Calculated properties

CdSiP2 [I-42d]
functional: r²SCAN
aa component of the lattice thermal conductivity tensor at 300 K (BTE with r2SCAN force constants): 13.22 W/m-K
κph(300 K) parallel to b from the Peierls–Boltzmann equation at the r²SCAN level: 13.22 W/m-K
lattice thermal conductivity along the c axis at 300 K (BTE, r2SCAN): 12.02 W/m-K
κ-weighted median phonon MFP (r2SCAN, BTE, 300 K): 394.9 nm
isotopically pure average lattice thermal conductivity at 300 K (r2SCAN, BTE): 13.16 W/m-K
relative weight of four-phonon processes in the scattering of heat-conducting phonons at 300 K (r2SCAN Boltzmann transport): 11.1 %
experiment: thermal conductivity = 13.6 W/(m K) (295 K)

Nb8Fe [Fmmm]
functional: r²SCAN
calculated density: 8.53 g/cm³
energy relative to competing phases: 55 meV per atom
cohesive energy (E_coh): 6.19 eV atom⁻¹
density of states at the Fermi level: 1.07 per eV per atom

chalcopyrite AgGaS2 [I-42d], temperature: 300
functional: HSE
κL,c (300 K, BTE, HSE06): 1.37 W/m-K
experiment: thermal conductivity = 1.4 W/(m K) (along c, 293 K)

KMgP [P4/nmm]
functional: HSE
ΔHf: -0.74 eV atom⁻¹

NaCu4As2 [R-3m]
functional: r²SCAN+rVV10
volume: 15.9 A^3/atom

AgIn2AsTe2 [I-4m2]
functional: r²SCAN+rVV10
volume: 31.6 A^3/atom

BaIn2Sb4 [Pnma], temperature: 600, bands: hse06, carriers: holes, doping: 19
functional: r²SCAN's bands fitted to HSE06's (with spin-orbit coupling)
HSE06+SOC band gap of the bands used: 0.49 eV

Sn5Te6 [R-3m]
functional: HSE06+D3
remark: without scattering by electrons; metallic, and in good metals electrons carry most of the heat; the lattice part leaves out scattering by electrons, so may be too high
electronic thermal conductivity at 300 K from the Wiedemann–Franz law (r2SCAN): 6.70 W/m-K
average isotopically pure lattice thermal conductivity at 300 K (BTE, HSE06): 2.68 W/m-K